Relaxed structures from a DFT study of Ir on Sb's site in Sb2S3 (Pnma)

They can include metastable forms and reference structures, such as a clean host or a free molecule. Learned potentials proposed many of the starting structures, and made any amorphous part.

A periodic cell (IrS36Sb23, charge +1, atomic moments summing to 0.8 μB), relaxed in r2SCAN+rVV10 with forces of up to 0.18 eV/Å left:
60
Lattice="0 0 -11.2231 0 -11.4668 0 -11.522 0 0" pbc="T T T"
Sb -5.757 -7.003 -10.529
Sb -9.689 -6.892 -10.214
Sb -1.828 -6.892 -10.238
S -9.633 -1.506 -10.19
S -5.793 -1.468 -10.194
S -1.94 -1.519 -10.184
S -5.802 -9.319 -9.586
Sb -7.706 -2.573 -8.931
Sb -3.862 -2.585 -8.927
Sb -0.017 -2.644 -8.924
S -1.628 -8.992 -8.768
S -9.876 -9.012 -8.749
S -3.953 -6.258 -8.663
S -7.577 -6.265 -8.639
S -11.513 -6.194 -8.501
S -7.688 -0.567 -7.375
S -3.853 -0.574 -7.389
S -0.008 -0.637 -7.42
Sb -7.765 -8.332 -7.279
Sb -3.804 -8.294 -7.261
Ir -0.007 -8.132 -7.181
S -9.595 -3.494 -6.614
S -5.761 -3.484 -6.593
S -1.932 -3.498 -6.63
S -9.669 -7.255 -5.954
S -1.859 -7.228 -5.978
S -5.694 -7.18 -5.78
Sb -9.621 -1.23 -5.651
Sb -1.915 -1.236 -5.674
Sb -5.767 -1.226 -5.631
S -0.026 -9.767 -5.252
Sb -11.517 -4.6 -4.857
Sb -7.677 -4.584 -4.861
Sb -3.849 -4.574 -4.846
S -3.85 -9.975 -4.566
S -7.643 -9.975 -4.495
S -7.7 -2.323 -3.866
S -0.012 -2.343 -3.878
S -3.832 -2.315 -3.844
Sb -1.857 -8.749 -3.7
Sb -9.644 -8.787 -3.591
Sb -5.736 -8.605 -3.559
S -9.597 -5.269 -3.116
S -1.915 -5.271 -3.108
S -5.759 -5.224 -3.097
S -9.745 -10.961 -2.063
S -1.829 -10.938 -2.012
S -5.697 -10.921 -1.821
Sb -1.914 -3.285 -1.55
Sb -9.596 -3.287 -1.541
Sb -5.759 -3.231 -1.54
S -7.814 -8.037 -0.952
S -3.683 -8.015 -0.857
S -11.513 -8.042 -0.734
Sb -11.516 -10.471 -0.36
S -11.502 -4.427 -0.294
S -7.666 -4.373 -0.285
S -3.841 -4.365 -0.294
Sb -3.82 -10.359 -0.224
Sb -7.582 -10.341 -0.219

A periodic cell (IrS36Sb23, charge +3, atomic moments summing to 0.8 μB), relaxed in r2SCAN+rVV10 with forces of up to 0.12 eV/Å left:
60
Lattice="0 0 -11.2231 0 -11.4668 0 -11.522 0 0" pbc="T T T"
Sb -1.858 -6.828 -10.391
Sb -5.594 -6.815 -10.291
S -2.03 -1.381 -10.3
S -9.577 -1.345 -10.26
Sb -9.675 -6.878 -10.218
S -5.793 -1.447 -10.217
S -1.775 -9.159 -9.416
S -5.943 -9.121 -9.3
S -9.805 -9.239 -9.233
Sb -7.734 -2.47 -8.904
Sb -3.857 -2.512 -8.931
Sb -0.042 -2.11 -8.898
S -3.753 -6.358 -8.588
S -11.509 -6.63 -8.458
S -7.79 -6.213 -8.464
Ir -0.106 -8.893 -7.787
Sb -7.513 -8.407 -7.408
S -3.861 -0.508 -7.412
S -7.668 -0.424 -7.39
S -0.104 -0.037 -7.379
Sb -3.827 -8.591 -7.21
S -5.78 -3.386 -6.66
S -1.883 -3.323 -6.677
S -9.673 -3.247 -6.711
S -1.72 -7.747 -6.219
S -5.629 -7.343 -5.962
S -10.392 -8.659 -5.874
Sb -5.755 -1.122 -5.663
Sb -9.529 -1.071 -5.591
Sb -1.986 -1.107 -5.595
Sb -7.695 -4.498 -4.922
Sb -3.859 -4.498 -4.937
Sb -0.015 -4.481 -4.936
S -3.825 -10.104 -4.577
S -11.298 -9.924 -4.49
S -7.631 -9.841 -4.378
S -7.733 -2.219 -3.956
S -0.016 -2.252 -3.891
S -3.833 -2.246 -3.927
Sb -1.9 -8.679 -3.755
Sb -5.656 -8.759 -3.443
S -9.601 -5.215 -3.178
S -1.917 -5.214 -3.207
S -5.804 -5.132 -3.224
Sb -9.349 -8.642 -2.845
S -1.891 -10.815 -1.91
S -9.574 -10.91 -1.793
S -5.661 -10.911 -1.822
Sb -1.902 -3.262 -1.58
Sb -9.604 -3.279 -1.544
Sb -5.784 -3.199 -1.507
S -11.481 -7.951 -0.972
S -7.679 -8.091 -0.928
S -3.853 -7.956 -0.716
S -3.87 -4.359 -0.337
S -7.665 -4.349 -0.294
Sb -3.737 -10.407 -0.21
Sb -0.034 -10.272 -0.159
S -11.514 -4.301 -0.229
Sb -7.577 -10.443 -0.129

A periodic cell (IrS36Sb23, charge +6), relaxed in r2SCAN+rVV10 with forces of up to 0.27 eV/Å left:
60
Lattice="0 0 -11.2231 0 -11.4668 0 -11.522 0 0" pbc="T T T"
Sb -9.719 -6.929 -10.398
Sb -1.942 -6.846 -10.441
Sb -5.924 -6.733 -10.35
S -1.974 -1.344 -10.287
S -5.728 -1.402 -10.185
S -9.514 -1.338 -10.216
S -1.861 -9.2 -9.453
S -9.76 -9.238 -9.278
S -5.84 -9.13 -9.169
Sb -3.794 -2.441 -8.902
Sb -7.67 -2.406 -8.82
Sb -11.514 -2.064 -8.84
S -3.803 -6.287 -8.664
S -0.02 -6.668 -8.606
S -7.758 -6.253 -8.625
Ir -0.137 -8.957 -7.929
Sb -4.001 -8.488 -7.492
S -0.066 -11.418 -7.377
Sb -7.579 -8.472 -7.385
S -3.813 -0.375 -7.366
S -7.628 -0.354 -7.33
S -5.734 -3.284 -6.657
S -9.635 -3.193 -6.713
S -1.789 -3.177 -6.69
S -1.445 -7.874 -6.194
S -5.73 -7.379 -6.019
S -11.033 -8.343 -5.746
Sb -5.712 -1.043 -5.599
Sb -1.969 -0.98 -5.587
Sb -9.466 -1.063 -5.475
Sb -11.485 -4.396 -4.926
Sb -7.613 -4.444 -4.946
Sb -3.796 -4.407 -4.914
S -7.749 -9.862 -4.486
S -11.264 -9.89 -4.366
S -3.832 -9.905 -4.446
S -7.676 -2.173 -3.923
S -3.763 -2.147 -3.909
S -11.459 -2.202 -3.804
Sb -5.785 -8.737 -3.483
S -5.7 -5.097 -3.263
S -9.544 -5.228 -3.223
S -1.91 -5.204 -3.226
Sb -2.103 -8.735 -3.011
Sb -9.409 -8.728 -2.906
S -5.765 -10.982 -1.92
S -1.851 -10.997 -1.899
S -9.552 -10.993 -1.797
Sb -9.566 -3.359 -1.556
Sb -1.858 -3.286 -1.552
Sb -5.705 -3.203 -1.472
S -3.758 -8.152 -0.985
S -11.506 -8.08 -0.975
S -7.662 -8.16 -0.781
Sb -3.836 -10.568 -0.294
S -7.537 -4.407 -0.266
S -3.817 -4.355 -0.286
Sb -7.6 -10.583 -0.167
S -11.478 -4.355 -0.236
Sb -11.508 -10.403 -0.098

A periodic cell (IrS36Sb23, charge +6, atomic moments summing to 1.5 μB), relaxed in r2SCAN+rVV10:
60
Lattice="0 0 -11.2231 0 -11.4668 0 -11.522 0 0" pbc="T T T"
Sb -9.738 -6.893 -10.407
Sb -1.944 -6.826 -10.434
Sb -5.94 -6.702 -10.344
S -1.968 -1.362 -10.273
S -5.727 -1.409 -10.159
S -9.535 -1.346 -10.224
S -1.849 -9.187 -9.445
S -9.809 -9.229 -9.312
S -5.849 -9.112 -9.132
Sb -3.801 -2.427 -8.87
Sb -7.681 -2.401 -8.815
Sb -11.516 -2.002 -8.798
S -3.804 -6.247 -8.665
S -0.028 -6.637 -8.614
S -7.776 -6.217 -8.635
Ir -0.122 -8.906 -7.934
Sb -4.007 -8.434 -7.474
Sb -7.58 -8.417 -7.369
S -0.075 -11.391 -7.336
S -7.633 -0.374 -7.328
S -3.815 -0.396 -7.344
S -5.735 -3.325 -6.675
S -9.645 -3.24 -6.715
S -1.791 -3.217 -6.675
S -1.447 -7.864 -6.154
S -5.754 -7.324 -6.004
S -11.023 -8.301 -5.749
Sb -5.726 -1.084 -5.609
Sb -1.979 -1.022 -5.561
Sb -9.474 -1.098 -5.487
Sb -7.624 -4.487 -4.931
Sb -3.801 -4.467 -4.93
Sb -11.492 -4.428 -4.92
S -7.715 -9.891 -4.497
S -3.836 -9.886 -4.475
S -11.203 -9.869 -4.389
S -7.684 -2.22 -3.931
S -3.774 -2.215 -3.925
S -11.453 -2.251 -3.79
Sb -5.778 -8.721 -3.497
S -9.543 -5.273 -3.207
S -1.904 -5.249 -3.213
S -5.718 -5.126 -3.245
Sb -2.09 -8.715 -3.05
Sb -9.383 -8.723 -2.93
S -5.749 -10.986 -1.937
S -1.847 -10.988 -1.931
S -9.54 -10.971 -1.794
Sb -9.56 -3.379 -1.554
Sb -1.862 -3.31 -1.562
Sb -5.708 -3.22 -1.483
S -11.502 -8.057 -1.008
S -3.749 -8.137 -1.029
S -7.642 -8.15 -0.768
Sb -3.807 -10.545 -0.331
S -3.827 -4.358 -0.287
Sb -7.571 -10.571 -0.178
S -11.478 -4.357 -0.232
S -7.534 -4.415 -0.247
Sb -11.502 -10.362 -0.102

A periodic cell (IrS36Sb23, charge +5, atomic moments summing to 0.8 μB), relaxed in r2SCAN+rVV10:
60
Lattice="0 0 -11.2231 0 -11.4668 0 -11.522 0 0" pbc="T T T"
Sb -9.739 -6.9 -10.416
Sb -1.948 -6.823 -10.443
Sb -5.946 -6.698 -10.358
S -1.985 -1.346 -10.304
S -9.529 -1.355 -10.245
S -5.729 -1.416 -10.189
S -1.85 -9.182 -9.455
S -9.793 -9.222 -9.3
S -5.842 -9.12 -9.15
Sb -3.801 -2.433 -8.898
Sb -7.681 -2.409 -8.829
Sb 0.001 -2.03 -8.831
S -3.801 -6.264 -8.663
S -0.028 -6.638 -8.621
S -7.765 -6.233 -8.632
Ir -0.129 -8.901 -7.928
Sb -3.996 -8.46 -7.484
S -0.073 -11.407 -7.361
Sb -7.576 -8.443 -7.384
S -3.814 -0.397 -7.353
S -7.631 -0.372 -7.331
S -9.638 -3.227 -6.703
S -5.732 -3.319 -6.647
S -1.803 -3.208 -6.636
S -1.436 -7.826 -6.146
S -5.744 -7.349 -6.012
S -11.026 -8.312 -5.748
Sb -5.714 -1.079 -5.599
Sb -1.968 -0.992 -5.574
Sb -9.465 -1.09 -5.501
Sb -7.615 -4.486 -4.931
Sb -3.796 -4.451 -4.929
Sb -11.492 -4.421 -4.931
S -7.732 -9.877 -4.492
S -3.84 -9.899 -4.455
S -11.226 -9.88 -4.381
S -7.684 -2.216 -3.926
S -3.776 -2.205 -3.906
S -11.448 -2.256 -3.779
Sb -5.785 -8.722 -3.494
S -9.537 -5.27 -3.208
S -1.902 -5.234 -3.217
S -5.72 -5.121 -3.245
Sb -2.1 -8.721 -3.04
Sb -9.4 -8.729 -2.921
S -5.758 -10.979 -1.917
S -1.853 -10.982 -1.905
S -9.539 -10.976 -1.783
Sb -9.557 -3.381 -1.57
Sb -1.859 -3.302 -1.571
Sb -5.704 -3.219 -1.483
S -11.502 -8.069 -0.989
S -3.753 -8.124 -1.024
S -7.645 -8.142 -0.782
Sb -3.816 -10.538 -0.303
S -3.821 -4.359 -0.292
Sb -7.583 -10.567 -0.156
S -7.522 -4.415 -0.238
S -11.475 -4.34 -0.228
Sb -11.5 -10.383 -0.074

A periodic cell (IrS36Sb23, charge +2), relaxed in r2SCAN+rVV10 with forces of up to 0.10 eV/Å left:
60
Lattice="0 0 -11.2231 0 -11.4668 0 -11.522 0 0" pbc="T T T"
Sb -3.21 -10.366 -11.133
Sb -1.371 -7.017 -10.597
Sb -5.286 -6.956 -10.473
Sb -9.157 -6.89 -10.524
S -10.412 -1.029 -10.434
S -6.599 -1.008 -10.45
S -2.334 -1.566 -10.106
S -9.224 -9.415 -9.819
S -1.187 -9.454 -9.727
S -5.554 -9.286 -9.548
Sb -8.378 -1.983 -9.121
Sb -0.38 -2.457 -8.906
S -11.107 -6.466 -8.748
S -3.434 -6.494 -8.73
S -7.377 -6.345 -8.725
Sb -4.158 -2.57 -8.64
S -4.296 -0.437 -7.367
S -0.318 -0.48 -7.324
S -8.139 -0.319 -7.288
Sb -3.494 -8.425 -7.151
Sb -7.38 -8.35 -7.167
Sb -11.16 -8.419 -7.09
S -2.39 -3.381 -6.958
S -9.933 -3.48 -6.568
S -6.185 -3.448 -6.646
S -5.398 -7.328 -5.945
S -1.576 -7.335 -5.938
S -9.297 -7.205 -5.895
Sb -2.388 -1.162 -5.655
Sb -10.062 -1.189 -5.566
Sb -6.214 -1.201 -5.587
Sb -8.089 -4.475 -5.023
Sb -4.236 -4.586 -4.779
Sb -0.341 -4.606 -4.739
S -7.378 -9.971 -4.482
S -11.152 -10.047 -4.423
S -3.428 -10.175 -4.346
S -4.172 -2.265 -3.911
S -0.47 -2.287 -3.915
S -7.995 -2.308 -3.803
Sb -5.394 -8.92 -3.235
Sb -9.237 -8.812 -3.249
Sb -1.521 -8.974 -3.114
S -9.998 -5.2 -3.131
S -6.018 -5.242 -3.114
S -2.256 -5.248 -3.041
S -5.492 -10.947 -1.77
Sb -6.082 -3.192 -1.672
S -9.275 -10.823 -1.561
Sb -9.952 -3.133 -1.646
S -1.204 -10.943 -1.466
Sb -2.253 -3.24 -1.487
S -7.259 -7.862 -1.171
S -11.115 -8.093 -0.999
S -3.458 -8.108 -0.968
S -8.04 -4.168 -0.367
S -0.261 -4.274 -0.273
S -4.189 -4.255 -0.248
Sb -7.189 -10.137 -0.132
Ir -10.905 -10.186 -0.009

A periodic cell (IrS36Sb23, charge +2), relaxed in HSE06:
60
Lattice="0 0 -11.2231 0 -11.4668 0 -11.522 0 0" pbc="T T T"
Sb -9.608 -6.827 -10.585
Sb -1.876 -6.819 -10.589
Sb -5.742 -6.93 -10.471
S -5.831 -1.423 -10.158
S -9.643 -1.427 -10.145
S -1.988 -1.42 -10.14
S -9.815 -9.257 -9.827
S -1.642 -9.244 -9.811
S -5.756 -9.256 -9.578
Sb -7.729 -2.508 -8.902
Sb -3.89 -2.492 -8.898
Sb -0.045 -2.47 -8.877
S -7.704 -6.462 -8.75
S -3.8 -6.46 -8.754
S -11.487 -6.314 -8.79
Sb -11.494 -8.285 -7.253
S -7.709 -0.561 -7.33
S -3.885 -0.551 -7.333
S -0.03 -0.527 -7.323
Sb -7.673 -8.381 -7.15
Sb -3.807 -8.384 -7.142
S -5.782 -3.456 -6.585
S -9.635 -3.44 -6.596
S -1.944 -3.44 -6.606
S -5.736 -7.31 -5.96
S -9.584 -7.249 -5.974
S -1.877 -7.235 -6
Sb -9.633 -1.207 -5.612
Sb -5.796 -1.216 -5.615
Sb -1.958 -1.213 -5.611
Sb -3.847 -4.55 -4.853
Sb -7.695 -4.55 -4.848
Sb -0.005 -4.538 -4.84
S -7.701 -10.073 -4.387
S -3.779 -10.054 -4.428
S -11.515 -10.046 -4.448
S -7.706 -2.324 -3.865
S -3.858 -2.326 -3.866
S -0.03 -2.311 -3.859
Sb -9.616 -8.859 -3.274
Sb -5.747 -8.914 -3.265
Sb -1.885 -8.851 -3.302
S -9.615 -5.189 -3.11
S -5.777 -5.217 -3.129
S -1.93 -5.201 -3.109
S -5.698 -10.91 -1.705
S -9.851 -10.739 -1.553
Sb -5.764 -3.252 -1.581
Sb -9.599 -3.217 -1.571
Sb -1.931 -3.23 -1.58
S -1.657 -10.721 -1.536
S -7.655 -7.993 -1.056
S -3.819 -7.957 -1.034
S -11.503 -7.9 -1.025
S -11.52 -4.281 -0.305
S -7.683 -4.299 -0.306
S -3.845 -4.305 -0.303
Sb -7.686 -10.211 -0.053
Sb -3.763 -10.179 -0.056
Ir -11.498 -9.944 -0.085

A periodic cell (IrS36Sb23), relaxed in HSE06 with forces of up to 0.14 eV/Å left:
60
Lattice="0 0 -11.2231 0 -11.4668 0 -11.522 0 0" pbc="T T T"
Sb -3.491 -10.349 -11.218
Sb -1.677 -6.984 -10.641
Sb -9.476 -6.911 -10.627
Sb -5.565 -7.036 -10.478
S -10.432 -0.862 -10.539
S -2.204 -1.497 -10.129
S -5.827 -1.557 -9.986
S -1.449 -9.366 -9.83
S -9.619 -9.243 -9.805
S -5.634 -9.234 -9.442
Sb -0.13 -2.275 -9.035
S -3.601 -6.467 -8.792
S -7.61 -6.355 -8.815
S -11.389 -6.327 -8.847
Sb -3.944 -2.678 -8.828
Sb -7.646 -2.514 -8.58
Sb -7.563 -8.288 -7.267
S -3.931 -0.649 -7.306
S -7.903 -0.451 -7.295
S -0.165 -0.497 -7.261
Sb -3.699 -8.352 -7.199
Sb -11.381 -8.236 -7.207
S -6.084 -3.345 -6.765
S -9.735 -3.458 -6.463
S -1.998 -3.496 -6.504
S -5.625 -7.306 -6.014
S -1.788 -7.197 -5.968
S -9.475 -7.142 -5.992
Sb -5.908 -1.154 -5.569
Sb -2.093 -1.214 -5.589
Sb -9.814 -1.181 -5.522
Sb -0.12 -4.521 -4.882
Sb -7.899 -4.571 -4.699
Sb -3.913 -4.643 -4.683
S -3.657 -10.138 -4.453
S -11.384 -9.968 -4.534
S -7.621 -10.038 -4.52
S -4.084 -2.321 -3.945
S -7.765 -2.293 -3.81
S -0.125 -2.331 -3.787
Sb -9.482 -8.873 -3.288
Sb -5.64 -9.084 -3.224
Sb -1.767 -8.991 -3.213
S -2.093 -5.174 -3.052
S -9.698 -5.158 -3.023
S -5.86 -5.212 -2.994
S -5.644 -11.052 -1.769
S -9.585 -10.786 -1.677
S -1.47 -10.895 -1.553
Sb -9.739 -3.078 -1.579
Sb -5.878 -3.219 -1.485
Sb -2.064 -3.167 -1.474
S -11.387 -8.023 -1.067
S -7.482 -8.087 -1.028
S -3.715 -8.125 -1.013
S -0.124 -4.249 -0.357
S -7.834 -4.16 -0.26
S -3.923 -4.317 -0.233
Sb -7.571 -10.34 -0.059
Ir -11.24 -10.115 -0.105

A periodic cell (IrS36Sb23, charge -1, net moment 1 μB), relaxed in HSE06:
60
Lattice="0 0 -11.2231 0 -11.4668 0 -11.522 0 0" pbc="T T T"
Sb -1.683 -6.942 -10.659
Sb -9.491 -6.891 -10.618
S -10.525 -0.793 -10.605
Sb -5.58 -7.016 -10.467
S -2.263 -1.48 -10.09
S -5.875 -1.513 -10.038
S -1.477 -9.331 -9.844
S -9.642 -9.233 -9.816
S -5.642 -9.225 -9.444
Sb -0.144 -2.234 -9.063
Sb -7.805 -2.548 -8.876
S -3.618 -6.456 -8.779
S -7.618 -6.368 -8.797
S -11.397 -6.328 -8.84
Sb -4.033 -2.658 -8.825
Sb -7.565 -8.315 -7.271
S -3.964 -0.662 -7.261
S -7.788 -0.613 -7.281
S -0.129 -0.483 -7.251
Sb -11.387 -8.254 -7.21
Sb -3.702 -8.348 -7.2
S -9.703 -3.487 -6.48
S -5.877 -3.491 -6.465
S -1.994 -3.49 -6.501
S -5.632 -7.309 -6.012
S -9.479 -7.162 -6.006
S -1.786 -7.193 -5.98
Sb -9.73 -1.21 -5.591
Sb -2.068 -1.235 -5.563
Sb -5.888 -1.241 -5.514
Sb -7.864 -4.559 -4.766
Sb -3.992 -4.58 -4.772
Sb -0.15 -4.549 -4.793
S -7.638 -10.024 -4.516
S -11.394 -9.942 -4.528
S -3.654 -10.11 -4.447
S -7.785 -2.328 -3.77
S -3.942 -2.335 -3.801
S -0.098 -2.333 -3.762
Sb -9.487 -8.839 -3.302
Sb -5.651 -9.066 -3.223
Sb -1.777 -8.939 -3.229
S -9.704 -5.181 -3.015
S -5.851 -5.217 -3.022
S -2.03 -5.199 -3.025
S -5.658 -11.035 -1.775
S -9.611 -10.746 -1.687
S -1.496 -10.85 -1.574
Sb -9.726 -3.136 -1.588
Sb -5.84 -3.233 -1.512
Sb -2.016 -3.216 -1.521
S -11.402 -7.96 -1.07
S -7.489 -8.07 -1.027
S -3.73 -8.097 -1.016
S -7.782 -4.213 -0.269
S -0.072 -4.24 -0.27
S -3.917 -4.314 -0.237
Sb -7.593 -10.327 -0.068
Ir -11.28 -10.078 -0.122
Sb -3.503 -10.329 -0.004

A periodic cell (IrS36Sb23, charge -2), relaxed in HSE06 with forces of up to 0.13 eV/Å left:
60
Lattice="0 0 -11.2231 0 -11.4668 0 -11.522 0 0" pbc="T T T"
Sb -1.764 -6.943 -10.709
S -10.471 -0.716 -10.741
Sb -9.547 -6.874 -10.648
Sb -5.622 -7.044 -10.528
S -2.328 -1.44 -10.211
S -6.074 -1.532 -10.026
S -1.513 -9.336 -9.895
S -9.7 -9.222 -9.872
S -5.708 -9.228 -9.454
Sb -11.108 -2.31 -9.07
Sb -4.074 -2.596 -9.001
S -11.441 -6.331 -8.873
S -3.653 -6.47 -8.818
S -7.682 -6.383 -8.833
Sb -7.973 -2.782 -8.699
Sb -7.596 -8.321 -7.305
S -7.81 -0.716 -7.274
S -3.932 -0.662 -7.283
Sb -3.736 -8.349 -7.23
Sb -11.424 -8.24 -7.227
S -11.452 -0.561 -7.239
S -1.959 -3.547 -6.452
S -5.804 -3.546 -6.389
S -9.641 -3.506 -6.339
S -5.665 -7.295 -6.057
S -9.516 -7.151 -6.036
S -1.825 -7.175 -6.006
Sb -1.999 -1.275 -5.622
Sb -5.8 -1.275 -5.538
Sb -9.653 -1.191 -5.517
Sb -7.774 -4.583 -4.679
Sb -3.912 -4.564 -4.694
Sb -0.16 -4.566 -4.666
S -7.68 -9.996 -4.553
S -11.439 -9.897 -4.553
S -3.693 -10.097 -4.477
S -3.883 -2.292 -3.772
S -7.687 -2.361 -3.678
S -0.085 -2.323 -3.708
Sb -9.521 -8.781 -3.359
Sb -1.838 -8.901 -3.256
Sb -5.684 -9.073 -3.229
S -9.669 -5.189 -2.954
S -5.78 -5.205 -2.928
S -1.998 -5.157 -2.909
S -5.712 -11.055 -1.81
S -9.652 -10.697 -1.765
S -1.544 -10.838 -1.624
Sb -9.695 -3.109 -1.582
Sb -5.841 -3.184 -1.45
Sb -1.999 -3.096 -1.354
S -7.521 -8.061 -1.056
S -11.466 -7.919 -1.133
S -3.772 -8.097 -1.037
Ir -11.328 -10.045 -0.198
S -3.9 -4.311 -0.191
S -7.779 -4.203 -0.231
S -0.001 -4.197 -0.213
Sb -7.666 -10.336 -0.101
Sb -3.518 -10.402 -0.009

A periodic cell (IrS36Sb23, charge -4), relaxed in HSE06:
60
Lattice="0 0 -11.2231 0 -11.4668 0 -11.522 0 0" pbc="T T T"
S -10.545 -0.802 -10.875
Sb -9.551 -6.884 -10.772
Sb -1.782 -7.026 -10.705
Sb -5.62 -7.104 -10.432
S -2.313 -1.462 -10.169
S -9.741 -9.275 -10.103
S -6.032 -1.51 -10.006
S -1.495 -9.41 -9.938
S -5.848 -9.315 -9.51
Sb -4.058 -2.616 -8.969
Sb -11.031 -2.26 -9.026
S -11.314 -6.418 -8.928
S -7.848 -6.426 -8.875
S -3.695 -6.484 -8.791
Sb -7.95 -2.731 -8.67
Sb -10.962 -8.34 -7.343
S -7.753 -0.673 -7.263
S -11.345 -0.507 -7.28
Sb -8.055 -8.28 -7.229
S -3.9 -0.699 -7.237
Sb -3.78 -8.184 -6.91
S -1.888 -3.538 -6.471
S -9.603 -3.462 -6.331
S -5.8 -3.541 -6.348
S -1.954 -7.093 -5.76
S -9.583 -6.931 -5.813
S -5.526 -7.025 -5.731
Sb -9.591 -1.129 -5.564
Sb -2.03 -1.327 -5.495
Sb -5.688 -1.285 -5.439
Sb -3.989 -4.75 -4.744
Sb -7.812 -4.56 -4.678
Sb -0.258 -4.581 -4.66
S -3.731 -10.121 -4.555
S -7.705 -9.974 -4.554
S -11.46 -9.903 -4.587
S -3.826 -2.276 -3.813
S -0.074 -2.331 -3.692
S -7.654 -2.349 -3.628
Sb -1.872 -8.844 -3.429
Sb -5.701 -9.013 -3.298
Sb -9.545 -8.793 -3.326
S -9.644 -5.198 -2.938
S -5.746 -5.197 -2.914
S -2.001 -5.142 -2.892
S -5.665 -11.04 -1.886
S -9.674 -10.759 -1.862
S -1.651 -10.877 -1.725
Sb -9.681 -3.12 -1.607
Sb -5.798 -3.171 -1.438
Sb -1.956 -3.078 -1.287
S -7.497 -8.105 -1.177
S -0.046 -7.957 -1.228
S -3.788 -8.074 -0.978
Ir -11.364 -10.1 -0.326
Sb -7.609 -10.348 -0.157
S -3.87 -4.318 -0.163
S -11.513 -4.231 -0.223
S -7.726 -4.17 -0.234
Sb -3.528 -10.433 -0.074

A periodic cell (IrS36Sb23, charge +1, net moment 1 μB), relaxed in HSE06 with forces of up to 0.12 eV/Å left:
60
Lattice="0 0 -11.2231 0 -11.4668 0 -11.522 0 0" pbc="T T T"
Sb -3.448 -10.347 -11.201
Sb -1.652 -6.99 -10.639
Sb -9.442 -6.881 -10.585
Sb -5.541 -7.01 -10.462
S -10.384 -0.876 -10.539
S -2.215 -1.492 -10.145
S -5.868 -1.51 -10.016
S -1.426 -9.384 -9.813
S -9.595 -9.284 -9.829
S -5.677 -9.282 -9.522
Sb -0.137 -2.253 -9.042
S -3.645 -6.521 -8.769
S -11.365 -6.379 -8.817
S -7.577 -6.38 -8.782
Sb -3.981 -2.642 -8.841
Sb -7.688 -2.473 -8.603
S -3.949 -0.624 -7.312
S -0.177 -0.492 -7.26
S -7.929 -0.427 -7.297
Sb -11.374 -8.288 -7.169
Sb -7.575 -8.314 -7.201
Sb -3.701 -8.396 -7.147
S -6.109 -3.338 -6.801
S -9.756 -3.456 -6.476
S -2.013 -3.487 -6.536
S -5.622 -7.323 -5.974
S -9.475 -7.155 -5.975
S -1.793 -7.237 -5.976
Sb -5.932 -1.162 -5.589
Sb -2.113 -1.222 -5.599
Sb -9.828 -1.186 -5.529
Sb -0.144 -4.506 -4.912
Sb -7.911 -4.559 -4.719
Sb -3.947 -4.638 -4.678
S -11.368 -9.985 -4.499
S -7.605 -10.018 -4.493
S -3.67 -10.147 -4.398
S -4.098 -2.32 -3.956
S -7.777 -2.292 -3.818
S -0.148 -2.332 -3.8
Sb -9.468 -8.829 -3.292
Sb -5.632 -9.021 -3.234
Sb -1.756 -8.972 -3.194
S -9.709 -5.173 -3.054
S -2.112 -5.197 -3.072
S -5.875 -5.22 -3.003
S -5.657 -11.012 -1.743
S -9.588 -10.771 -1.662
Sb -9.741 -3.116 -1.601
S -1.447 -10.892 -1.542
Sb -5.894 -3.229 -1.488
Sb -2.076 -3.198 -1.49
S -7.502 -7.995 -1.084
S -3.681 -8.123 -0.999
S -11.362 -8.009 -1.048
S -0.132 -4.263 -0.355
S -7.844 -4.179 -0.26
S -3.943 -4.322 -0.228
Sb -7.449 -10.207 -0.096
Ir -11.177 -10.123 -0.096

A periodic cell (IrS36Sb23, charge +2), relaxed in HSE06 with forces of up to 0.19 eV/Å left:
60
Lattice="0 0 -11.2231 0 -11.4668 0 -11.522 0 0" pbc="T T T"
Sb -3.175 -10.334 -11.153
Sb -1.349 -7.046 -10.599
Sb -5.286 -6.986 -10.47
Sb -9.151 -6.923 -10.511
S -10.394 -1.017 -10.409
S -6.629 -0.948 -10.438
S -2.305 -1.567 -10.075
S -9.212 -9.412 -9.829
S -1.176 -9.446 -9.751
S -5.584 -9.291 -9.582
Sb -8.377 -1.947 -9.122
Sb -0.351 -2.422 -8.9
S -11.1 -6.497 -8.762
S -3.437 -6.549 -8.747
S -7.376 -6.383 -8.73
Sb -4.111 -2.541 -8.618
S -0.307 -0.508 -7.3
S -4.29 -0.447 -7.345
S -8.14 -0.339 -7.274
Sb -7.39 -8.34 -7.166
Sb -11.168 -8.412 -7.109
Sb -3.509 -8.428 -7.146
S -2.408 -3.354 -6.943
S -9.917 -3.471 -6.559
S -6.184 -3.438 -6.639
S -1.588 -7.359 -5.955
S -5.411 -7.35 -5.949
S -9.31 -7.231 -5.909
Sb -2.388 -1.185 -5.651
Sb -10.048 -1.208 -5.576
Sb -6.217 -1.219 -5.596
Sb -8.084 -4.457 -5.02
Sb -4.254 -4.567 -4.77
Sb -0.337 -4.586 -4.742
S -7.391 -9.957 -4.475
S -11.162 -10.038 -4.416
S -3.453 -10.152 -4.317
S -4.178 -2.266 -3.928
S -0.468 -2.288 -3.938
S -7.992 -2.321 -3.823
Sb -5.419 -8.935 -3.228
Sb -9.256 -8.849 -3.239
S -10.004 -5.186 -3.158
Sb -1.524 -8.991 -3.116
S -6.02 -5.218 -3.118
S -2.261 -5.202 -3.069
S -5.522 -10.924 -1.74
Sb -9.946 -3.162 -1.656
Sb -6.077 -3.204 -1.662
S -1.195 -10.915 -1.461
S -9.259 -10.821 -1.529
Sb -2.246 -3.24 -1.498
S -7.277 -7.879 -1.145
S -11.112 -8.099 -0.985
S -3.458 -8.109 -0.962
S -8.036 -4.171 -0.389
S -0.265 -4.26 -0.294
S -4.176 -4.239 -0.265
Sb -7.206 -10.121 -0.131
Ir -10.896 -10.179 -0.01
